Simulation summary

DFT-PBEsol gives Ti2TaMoSi4 [Pmm2] (-1.5% biaxial strain in the (001) plane) a theoretical band gap of 0.00 eV.

DFT-PBEsol gives PdMg2 [P6_222] a density of states within about 0.4 eV of the Fermi level of 0.360 states/eV per atom.

RPBE predicts that HfSiC2 [P63mc] has a mean electron effective mass of 0.33 electron masses.

Measurements on Ga2PdLi (Fm-3m) find a volume of 13.87 Å³/atom (diffraction). MACE-MPA-0 (machine-learned potential) predicts that Ga2PdLi [Fm-3m] has a volume of 14.8 Å³ per atom.

DFT-PBEsol predicts that Rh5La [P6/mmm] (at the lattice parameters of LaCo5) has a density of states within about 0.2 eV of the Fermi level of 0.911 states/eV per atom.

Experiment gives unstrained SnO2 (P42/mnm) a volume of 11.97 Å³/atom (diffraction). rigid-ion Morse (force field) gives stannic oxide [C2] (+1% biaxial strain parallel to (001)) a volume of 32.1 Å³ per atom.

DFT (LDA) gives In3Ni2 [P-3m1] (+1% biaxial strain parallel to (0001)) (remark: doubtful) an energy relative to the unstrained cell of 2.653 meV/atom.

In the lab, CdSe (P63mc) shows a formation enthalpy of -32.6 kcal/mol (300 K). revPBE+D3(BJ) predicts that rocksalt cadmium(II) selenide (starting from the halite prototype) has a formation energy of -0.51 eV per atom.

r2SCAN+D3(BJ) gives InGa3Se4 [Cm] (-0.8% biaxial strain in the (100) plane) a theoretical band gap of 1.35 eV.

DFT-PBEsol predicts that InY3N4 [R-3m] ([0001] axis strained uniaxially by -0.8%) has a volume of 13.8 Å³ per atom.

GFN1-xTB (tight binding) gives Ga3P2As [P3m1] (+2.25% uniaxial strain along [0001]) a lowest optical phonon at the zone centre (negative if imaginary) of 55.15 cm⁻¹.

GFN1-xTB (tight binding) predicts that In4PAs3 [Pmm2] (+1.2% biaxial strain parallel to (001)) has a volume of 27.8 Å³ per atom.

Experiment gives HfO2 (monoclinic, P21/c) a band gap of 6.0 eV (approximate). GW (G₀W₀@PBE) predicts that hafnium dioxide [P4_2/nmc] has a theoretical band gap of 6.35 eV.

DFT-PBEsol gives titania [P4_2/nmc] (at the lattice parameters of HfO2) a mean distance to the nearest neighbour of 1.945 Å and a mean distance from the Ti site to its 4 nearest neighbours of 1.945 Å.

GFN1-xTB (tight binding) predicts that W6Nb [Fmmm] ([100] axis strained uniaxially by -1%) has a volume of 16.9 Å³ per atom.

Experimentally, GaSb (F-43m) has a microindentation hardness of 469 kgf/mm² (zinc blende, 20 g load, PMT-3 microhardness tester), a longitudinal speed of sound of 4.3 km/s, a transverse speed of sound of 2.52 km/s and a Debye temperature of 266 K (referred to 0 K). DFT-PBEsol predicts that zincblende gallium(III) antimonide has a Vickers hardness (empirical estimate) of 4.659 GPa, a longitudinal speed of sound in a polycrystal of 4.078 km/s, a transverse speed of sound in a polycrystal of 2.353 km/s and an elastic Debye temperature of 254.6 K.

DFT-PBEsol gives Al2CoNb [P4/mmm] (under +2.25% shear between [110] and [001]) a mean distance to the nearest neighbour of 2.688 Å, a shortest distance from Al to its first shell of neighbours of 2.688 Å and a longest distance from Al to its first shell of neighbours of 2.731 Å.

In experiments on LiAlO2 (P41212), the volume is 10.52 Å³/atom (diffraction). rigid-ion Morse (force field) gives α-lithium metaaluminate [R-3m] a volume of 7.9 Å³ per atom.

DFT-PBEsol predicts that TiAl2 [Cmmm] (+1% uniaxial strain along [010]) has a density of states within about 0.2 eV of the Fermi level of 0.452 states/eV per atom.

DFT-PBEsol gives K6CO [P-6m2] a density of 1.850 g/cm³, a mean distance to the nearest neighbour of 2.838 Å, a lattice constant a of 5.530 Å, a lattice constant c of 8.898 Å and a mean distance from the O site to its 5 nearest neighbours of 2.988 Å.

BLYP predicts that a 2D form of PtSnS4 (+2% uniaxial strain along the shortest lattice vector) (remark: doubtful) has a hole mass (harmonic mean over directions) of 0.571 m_e.

In the lab, unstrained InTe (tetragonal, I4/mcm) shows a hole mass of 0.26 m_e. PBE+D4 gives indium(II) telluride [P-6m2] (-0.75% biaxial strain parallel to (0001)) a hole mass (harmonic mean over directions) of 0.102 m_e, an energy relative to the unstrained cell of 0.755 meV/atom and a mean in-plane stress, positive in tension of -0.472 GPa.

DFT-r2SCAN predicts that PbSi4C5 [R3m] has a mean electron effective mass of 0.37 electron masses.

TPSS gives TaVN2 [P4/mmm] (remark: not the ground state; doubtful) a density of states within about 0.2 eV of the Fermi level of 0.693 states/eV per atom and a mean Fermi velocity of 4.770 10⁵ m/s.